## AlGaSb<sub>2</sub> (P-4m2, No. 115), +3% strain applied along the [110] axis
WC results
V/N: 29.2 A^3/atom

## GaIn<sub>3</sub>N<sub>6</sub>Y<sub>2</sub> (Pmm2, No. 25), at 4 GPa
PET-MAD-S 1.6 (machine-learned potential) results
V/N: 12.6 A^3/atom

## Ti3Co3GeSi2 (P-62m), at 12 GPa
SevenNet-l3i5 (machine-learned potential) results
V/N: 12.4 A^3/atom

## KGeAsF2 (P-6m2), at 1.5 GPa
PBE results
V/N: 20.6 A^3/atom

## B20 RhSi (P2<sub>1</sub>3, No. 198)
MACE-MPA-0 (machine-learned potential) results
V/N: 13.1 A^3/atom
experiment: RhSi (P21/c): volume = 13.04 Å³/atom (diffraction)

## HfN<sub>2</sub>V (P-6m2, No. 187)
optB88-vdW results
V/N: 10.2 A^3/atom

## Hf<sub>2</sub>MgO<sub>5</sub> (Cmcm, No. 63), at 2.5 GPa
MACE-MPA-0 (machine-learned potential) results
V/N: 13.3 A^3/atom

## Ag<sub>6</sub>InSn (P4/mmm, No. 123)
SevenNet-0 (machine-learned potential) results
V/N: 19.3 A^3/atom

## Al<sub>4</sub>O<sub>8</sub>Sn (C2/m, No. 12)
SevenNet-0 (machine-learned potential) results
V/N: 10.9 A^3/atom

## Si2GeSn (R3m), +1.5% biaxial strain in the (10-10) plane
PBE results
V/N: 25.3 A^3/atom

## CuZn2As2O8 (P-1), +0.75% biaxial strain in the (010) plane
PBEsol results
V/N: 12.2 A^3/atom
experiment: unstrained CuZn2As2O8 (P-1): volume = 12.06 Å³/atom (diffraction)

## BaO<sub>6</sub>SrTi<sub>2</sub> (Pmm2, No. 25), +1.6% strain applied along the [001] axis
rigid-ion Morse (force field) results
remark: doubtful
V/N: 12.5 A^3/atom

## Mg3ZnSe4 (Cmmm)
PBE results
V/N: 21.0 A^3/atom

## BiLi<sub>6</sub>P (P-6m2, No. 187), ε<sub>biax</sub> = -1.5% in the (0001) plane
PBE results
V/N: 17.5 A^3/atom

## NiAs-type NbS (P6<sub>3</sub>/mmc, No. 194), ε<sub>biax</sub> = +2% in the (0001) plane
MS2 results
V/N: 15.8 A^3/atom
experiment: unstrained NbS (P63/mmc): volume = 15.42 Å³/atom (diffraction)

## AgAl<sub>4</sub>Ni<sub>3</sub> (P4/mmm, No. 123)
PET-OMat-S (machine-learned potential) results
V/N: 13.1 A^3/atom

## Au<sub>2</sub>CuGe<sub>3</sub> (P-3m1, No. 164)
PBE results
V/N: 18.7 A^3/atom

## GeNi<sub>4</sub>Si (Pmmn, No. 59)
PBE results
V/N: 11.5 A^3/atom

## Al<sub>2</sub>HfO<sub>6</sub>Pb (P4/mmm, No. 123), at 4 GPa
PET-OMat-S+D3(BJ) (machine-learned potential) results
V/N: 10.0 A^3/atom

## AgSb<sub>3</sub>V<sub>2</sub> (P-4m2, No. 115)
PET-OMat-S (machine-learned potential) results
V/N: 19.8 A^3/atom

## low cristobalite (O<sub>2</sub>Si), at 4 GPa
revPBE+D3 results
V/N: 11.4 A^3/atom
experiment: O2Si (P41212) at ambient pressure: volume = 14.40 Å³/atom (338 K, diffraction)

## CoIr3Ge2Si2 (P4mm)
PBEsol results
V/N: 13.8 A^3/atom

## GaInN2 (P4/nmm)
PBE results
V/N: 11.5 A^3/atom

## S<sub>2</sub>SiTi (Pmm2, No. 25), +1.5% strain applied along the [100] axis
PBE+D3(BJ) results
V/N: 16.5 A^3/atom